Q: What does r2SCAN give for the (10-10) surface of Ag2Zn3SiO6 (P31m)?
A: The valence band maximum below the vacuum level is 5.38 eV.

Task: estimate the HSE06 result for BaLa2O4 (P1).
Answer: calculated band gap E_g 4.54 eV

Task: estimate the RPBE result for the Pd7GaAs2 (001) surface (I4/mmm).
Answer: ΔE_C (RPBE) 3.17 eV and RPBE adsorption energy of C relative to that of CH3 2.39 eV

Task: estimate the r2SCAN result for PdHf7O16 (P1).
Answer: V/N 11.5 A^3/atom

Task: estimate the r2SCAN result for CoAl3O6 (Pc).
Answer: density ρ 4.61 g/cc, E_hull (compound itself excluded from the hull) 18 meV/atom and atomization energy per atom 6.05 eV per atom

Q: What does HSE06 give for Lu4Sn3O12 (P-1)?
A: The calculated minimum direct band gap is 4.40 eV.

Q: What does learned potential, on a structure that it relaxed and DFT didn't give for the L11 PtAg (0001) surface (R-3m)?
A: The O adsorption energy from a machine-learned potential (geometry optimized with that potential, not DFT) is 1.61 eV, the adsorption energy of OH predicted by a machine-learned interatomic potential on its own optimized structure, with no DFT optimization is 0.81 eV and the machine-learning force field (MLFF) ΔE_ads(O) − ΔE_ads(OH) after MLFF relaxation with no DFT refinement is 0.80 eV.

Task: estimate the r2SCAN result for Li2YCuP2 (P3m1).
Answer: ΔE_f -1.05 eV per atom

Task: estimate the r2SCAN result for CaIrO3 (Pnma).
Answer: ΔE_f -1.86 eV per atom

Q: What does r2SCAN give for Re3Co (R-3m)?
A: The highest magnetic moment on any atom is 0.74 μ_B, the μ_0M is 0.12 T, the magnitude of the spin polarization at the Fermi level is 40 % and the energy gain of the FM state over the most stable alternative spin configuration is 11 meV per magnetic atom.

Q: What does r2SCAN+rVV10 give for Cs12Cd6Te11 (Cm)?
A: The magnetization M is 0.00 μB per atom.

Q: What does r2SCAN+rVV10 give for RbSb (P21/c)?
A: The V/N is 41.6 A^3/atom.
Experimentally, it has a volume of 41.24 Å³/atom (293 K, diffraction).